Calculations on Au3CuSn4 [No. 10] (-1.6% biaxial strain in the (010) plane) with DFT (PBE) yield a volume of 22.5 Å³/atom. With DFT (PBEsol), we obtain for KCdI3 [No. 221] a volume of 40.4 Å³/atom. Calculations on CoFe2O4 [Fd-3m] (at 10 GPa) with PET-OMat-S (machine-learned potential) yield a volume of 9.7 Å³/atom. With PET-OMat-S (machine-learned potential), we obtain for SnWO5 [No. 6] a volume of 14.2 Å³/atom. With PET-OMAD-S (machine-learned potential), we obtain for Hf2ZrTiO8 [No. 121] (+0.8% uniaxial strain along [100]) a volume of 10.8 Å³/atom. Calculations on TlFeO3 [No. 167] (-2% biaxial strain in the (10-10) plane) with MACE-MPA-0 (machine-learned potential) yield a volume of 12.2 Å³/atom. Experiment gives unstrained TlFeO3 (Pnma) a volume of 11.28 Å³/atom (diffraction). With DFT (PBE), we obtain for indium(III) nitride (InN) [No. 194] a volume of 13.8 Å³/atom. Experiment gives InN (P63mc) a volume of 15.39 Å³/atom (diffraction). Calculations on BaZnAsF [No. 129] with PET-OMAD-S+D3(BJ) (machine-learned potential) yield a volume of 20.0 Å³/atom. With MACE-MPA-0 (machine-learned potential), we obtain for SrCaIrO4 [No. 107] a volume of 13.7 Å³/atom. Calculations on A15 V3Sn with SevenNet-0 (machine-learned potential) yield a volume of 15.3 Å³/atom. In the lab, it shows a volume of 15.39 Å³/atom (diffraction). With PET-MAD-S 1.6 (machine-learned potential), we obtain for CsCl-type MgPd [No. 221] (+2% uniaxial strain along [001]) a volume of 15.7 Å³/atom. Experimentally, unstrained MgPd (Pm-3m) has a volume of 15.19 Å³/atom (diffraction). With DFT (PBEsol), we obtain for RuNiAl2 [No. 123] (+1.5% biaxial strain in the (001) plane) a volume of 12.8 Å³/atom. With CHGNet 0.3.0 (machine-learned potential), we obtain for L12 Pt3Pb [No. 221] a volume of 17.6 Å³/atom. Measurements on Pt3Pb (Pm-3m) find a volume of 16.71 Å³/atom (diffraction). With DFT (PBE), we obtain for Hf2ZrNb2N5 [No. 107] a volume of 11.4 Å³/atom. Calculations on MoSSe [No. 164] with DFT-LDA yield a volume of 18.2 Å³/atom. Calculations on LaCoO3 [Imma] (no spin) with DFT (r2SCAN) yield a volume of 11.1 Å³/atom. When LaCoO3 (Pm-3m) is measured, the volume is 11.15 Å³/atom (diffraction).